compound & symmetry & system & functional & result & experiment \\
\hline
orthorhombic MnBeB & Cmcm & - & r²SCAN & density 5.21 g/cm³; cohesive energy 4.67 eV/atom; states at Fermi level 0.14 per eV per atom & - \\
tetragonal BaLaAgCuO$_4$ & P4mm & - & r²SCAN & volume 16.4 Å³ per atom & - \\
CeCo2Ge2 & I4/mmm & - & GGA-PBE & volume 16.6 Å³ per atom & - \\
hexagonal LuPtP(10-11) surface & P-6m2 & - & r²SCAN & surface energy 1.24 J/m² & - \\
trigonal potassium aluminium sulfate (KAl(SO$_4$)$_2$) & P-3m1 & compare: structure & LDA & volume in LDA 12.68 Å³ per atom; formation energy in LDA -2.212 eV per atom & KAl(SO4)2 (P321): volume 12.72 Å³/atom (diffraction) \\
rhombohedral KLaO$_2$ & R-3m & - & r²SCAN & density 4.69 g/cm³; energy above competing phases -112 meV/atom; cohesive energy 5.48 eV/atom & density 4.72 g/cm³ (α-NaFeO2 type, X-ray density) \\
tetragonal Sc$_2$SnH$_2$ & I4/mmm & - & r²SCAN & density 5.01 g/cm³; energy above competing phases 1 meV/atom; cohesive energy 3.92 eV/atom; states at Fermi level 0.17 per eV per atom & - \\
tetragonal EuGdAlO$_4$ & I4mm & - & GGA-PBE & magnetic moment 0.00 μB per atom & - \\